Computed values

SevenNet-l3i5 (machine-learned potential) predicts that Hf4SnGeSi2O16 (space group P-4m2) has a formation energy of -2.81 eV atom⁻¹.
PBEsol predicts that LaSc2GaO6 (lanthanum scandium gallium oxide) (space group R3, #146) has a formation energy of -3.13 eV atom⁻¹.
PBE+D3 predicts that Li4GeSiS6 (space group Cm, #8) (remark: doubtful: it includes the strain energy of another functional's geometry) has a formation energy of -1.09 eV atom⁻¹.
SevenNet-0 (machine-learned potential) predicts that AsPNb2O8 (space group Pc, #7) has a formation energy of -2.03 eV atom⁻¹.
PET-MAD-S 1.6 (machine-learned potential) gives BaZn2P2 (space group I4/mmm) a formation energy of -0.85 eV atom⁻¹.
PET-MAD-S 1.6 (machine-learned potential) predicts that the Ru-Ir compound RuIr (space group R-3m, #166) has a formation energy of -0.01 eV atom⁻¹.
r2SCAN predicts that Al3In3Ga2P6As2 (space group P1, #1) has a formation energy of -0.52 eV atom⁻¹.
r2SCAN gives ScIn2GaN4 (scandium indium gallium nitride) (space group Cmmm, #65) (remark: doubtful: it includes the strain energy of another functional's geometry) a formation energy of -0.49 eV atom⁻¹.
MACE-MPA-0 (machine-learned potential) gives BaCaAl4Ga4 (space group Cmmm) a formation energy of -0.36 eV atom⁻¹.
SevenNet-l3i5 (machine-learned potential) gives AuSn2Sb2 (space group Aea2) a formation energy of -0.02 eV atom⁻¹.
LDA gives monoclinic molybdenum ditelluride (remark: doubtful: it includes the strain energy of another functional's geometry) a formation energy of -0.27 eV atom⁻¹. As measured, it has a formation enthalpy of -84 kJ/mol, or -0.2902 eV/atom (powder, 298.15 K, quoted from O'Hare and Hope).
PBEsol gives the Fe-Pt-Ni compound FePtNi6 (space group Fm-3m, #225) a formation energy of -0.06 eV atom⁻¹.
PBE predicts that I-gold(I) bromide has a formation energy of -0.19 eV atom⁻¹. In the lab, AuBr (phase not stated) shows a formation enthalpy of -3.4 kcal/mol (298 K).
r2SCAN predicts that Cs2Cd2I5Br (space group I4/mmm, #139) has a formation energy of -1.31 eV atom⁻¹.
PBE gives wurtzite zinc oxide a formation energy of -1.42 eV atom⁻¹. Experiment gives ZnO (P63mc) a formation enthalpy of -1.816 eV/atom (hexagonal, 298 K).
PET-MAD-S 1.6 (machine-learned potential) predicts that HfTiSi4 (hafnium titanium silicide) (space group Amm2, #38) has a formation energy of -0.55 eV atom⁻¹.
rev-vdW-DF2 predicts that MoSeTe (space group P-3m1, #164) has a formation energy of -0.42 eV atom⁻¹.
MACE-MPA-0+D3(BJ) (machine-learned potential) gives NaLiTaNbO6 (space group R3) a formation energy of -2.76 eV atom⁻¹.
LDA gives Zr3CN2 (space group Immm, #71) (remark: doubtful: it includes the strain energy of another functional's geometry) a formation energy of -1.98 eV atom⁻¹.
PBE+D3(BJ) predicts that ZrSnN2Cl2 (space group C2/m, #12) has a formation energy of -1.09 eV atom⁻¹.
PBE gives Ge2Sc3BiSe4Te4 (space group Pmm2) a formation energy of -0.75 eV atom⁻¹.
SevenNet-l3i5 (machine-learned potential) predicts that Ti2GeSi3 (space group P2/c) has a formation energy of -0.54 eV atom⁻¹.
r2SCAN gives a sheet of ZrTaSnSe6 (remark: doubtful: it includes the strain energy of another functional's geometry) a formation energy of -0.93 eV atom⁻¹.
PBEsol predicts that a 2D form of Mg3Br5Cl has a formation energy of -1.70 eV atom⁻¹.
PBE+D3 gives Be2Zn4S3Se3 (space group Cm, #8) (remark: doubtful: it includes the strain energy of another functional's geometry) a formation energy of -0.82 eV atom⁻¹.
SevenNet-0 (machine-learned potential) gives Ti6CN5 (space group Cmmm, #65) a formation energy of -1.66 eV atom⁻¹.
PET-OMat-S (machine-learned potential) gives a 2D form of orpiment (arsenic(III) sulfide) (space group P2_1/c, #14) (1 layer) (remark: doubtful: it includes the strain energy of another functional's geometry) a formation energy of -0.13 eV atom⁻¹.
PBE gives Co2SbAsS2 (space group P21) a formation energy of -0.36 eV atom⁻¹.
PBEsol gives FeSb2 (iron diantimonide) (space group Pnnm, #58) a formation energy of -0.10 eV atom⁻¹. As measured, it has a formation enthalpy of -15.1 kJ/mol (298 K).
PBEsol predicts that Au5Ag (space group C2/m) has a formation energy of -0.03 eV atom⁻¹.
PBE predicts that K6Cl5Br (space group P2/m, #10) has a formation energy of -1.97 eV atom⁻¹.
PET-OMAD-S+D3(BJ) (machine-learned potential) predicts that Bi2Sb2SeTe5 (space group P2/m, #10) has a formation energy of -0.20 eV atom⁻¹.